First-principles data

OsCa2H6 (Fm-3m) by DFT-HSE06 → theoretical direct gap E_g^dir 4.00 eV
cubic PdK2Br6 by DFT-HSE06 → theoretical direct gap E_g^dir 1.22 eV
NbKN2 (Pbca) by DFT-HSE06 → theoretical direct gap E_g^dir 3.21 eV, mass density 3.64 g/cm³, E_hull (compound itself excluded from the hull) -182 meV/atom
BiAgP2Se6 (P312) by DFT-HSE06 → theoretical direct gap E_g^dir 2.20 eV, mass density 4.68 g/cm³ [observed: BiAgP2Se6 (R-3): smallest direct gap = 1.67 eV (at 20 K, by thermoreflectance, on a thin flake)]
Pb2NaSbTe4 (P2/m) by DFT-HSE06 → theoretical direct gap E_g^dir 0.38 eV
NbNa3O4 (I-43m) by DFT-HSE06 → theoretical direct gap E_g^dir 5.75 eV
ZnBr2O4 (I-42d) by DFT-HSE06 → theoretical direct gap E_g^dir 3.54 eV
Na2LiVO4 (Pc) by DFT-HSE06 → theoretical direct gap E_g^dir 5.71 eV
ZrTl2TeO6 (Fm-3m) by DFT-HSE06 → theoretical direct gap E_g^dir 1.77 eV
zeta-Nb2O5 by DFT-r2SCAN → theoretical direct gap E_g^dir 3.19 eV [observed: Nb2O5 (orthorhombic, Pbam): band gap = 3.5 eV]
LiSH (P4/nmm) by r2SCAN+rVV10 → theoretical direct gap E_g^dir 3.09 eV
ZnTiWO6 (R3) by DFT-HSE06 → theoretical direct gap E_g^dir 4.03 eV